First-principles data

Q: What does r²SCAN+rVV10 give for cubic BiAs3O6 (P4332, #212)?
A: The cell volume per atom is 16.2 Å³ per atom.

Q: What does r²SCAN+rVV10 give for TlBO2 (R-3c)?
A: The cell volume per atom is 15.1 Å³ per atom.
When TlBO2 (P41) is measured, the volume is 15.91 Å³/atom (diffraction).

Q: What does r²SCAN+rVV10 give for tetragonal Ca3Sn2Se5 (I4/mmm, #139)?
A: The cell volume per atom is 26.4 Å³ per atom.

Q: What does DFT-r2SCAN give for tetragonal Ir4Be3Zn2 (I4/mmm, #139)?
A: The cell volume per atom is 11.8 Å³ per atom.

Q: What does r²SCAN+rVV10 give for YCd2Sc3Te8 (R-3m)?
A: The cell volume per atom is 32.5 Å³ per atom.

Task: estimate the DFT-r2SCAN result for tetragonal CoNiPt2 (I4/mmm, #139).
Answer: cell volume per atom 13.3 Å³ per atom

Task: estimate the r²SCAN+rVV10 result for orthorhombic SrBi2Se4 (Imma, #74).
Answer: cell volume per atom 31.0 Å³ per atom

Task: estimate the DFT-r2SCAN result for monoclinic Sr3NiCu3 (C2/m, #12).
Answer: cell volume per atom 25.1 Å³ per atom

Task: estimate the DFT-r2SCAN result for orthorhombic Ta2W6CoAl (Cmmm, #65).
Answer: cell volume per atom 15.6 Å³ per atom

Q: What does DFT-r2SCAN give for tetragonal SrCu2SiSe4 (I-42m, #121)?
A: The cell volume per atom is 22.9 Å³ per atom.

Q: What does r²SCAN+rVV10 give for Bi2Ge2S5 (P-3m1)?
A: The cell volume per atom is 23.2 Å³ per atom.

Q: What does r²SCAN+rVV10 give for trigonal Sc28InAs18Te14 (P-3m1, #164) (treated as non-magnetic)?
A: The cell volume per atom is 24.5 Å³ per atom.

Task: estimate the r²SCAN+rVV10 result for hexagonal SrIn2P2 (P63/mmc, #194).
Answer: cell volume per atom 26.1 Å³ per atom
When it is measured, the volume is 25.86 Å³/atom (90 K, diffraction).

Task: estimate the r²SCAN+D4 result for LiH2AsO4 (C2/m).
Answer: cell volume per atom 8.4 Å³ per atom
Experiment gives LiH2AsO4 (Pna21) a volume of 11.31 Å³/atom (diffraction).

Q: What does r²SCAN+rVV10 give for tetragonal Lu3MgAs3Te (P4/nmm, #129)?
A: The cell volume per atom is 23.6 Å³ per atom.

Q: What does r²SCAN+rVV10 give for hexagonal NiAg2Sn3 (P63/mmc, #194)?
A: The cell volume per atom is 20.5 Å³ per atom.

Task: estimate the r²SCAN+rVV10 result for monoclinic ordered Mg0.5Zn0.5SiN2 (Pc, #7).
Answer: cell volume per atom 10.4 Å³ per atom

Q: What does DFT-r2SCAN give for 2H-MoTe2 (P63/mmc)?
A: The cell volume per atom is 27.0 Å³ per atom.
In the lab, it shows a volume of 24.96 Å³/atom (diffraction).

Task: estimate the r²SCAN+U result for orthorhombic Ba2V3O8 (Pba2, #32).
Answer: cell volume per atom 15.6 Å³ per atom

Task: estimate the DFT-r2SCAN result for Sc3AlN2 (P63/mmc).
Answer: cell volume per atom 14.5 Å³ per atom

Task: estimate the DFT-r2SCAN result for cubic Ti3AlC (Pm-3m, #221).
Answer: cell volume per atom 14.5 Å³ per atom

Q: What does DFT-r2SCAN give for tetragonal MgAl2GeP4 (I-4, #82)?
A: The cell volume per atom is 21.2 Å³ per atom.

Task: estimate the r²SCAN+U+rVV10 result for Cu16Al16Si4O41 (P1).
Answer: cell volume per atom 10.4 Å³ per atom

Q: What does DFT (LDA) give for hexagonal KRh6As4 (P-6m2, #187)?
A: The cell volume per atom is 15.1 Å³ per atom.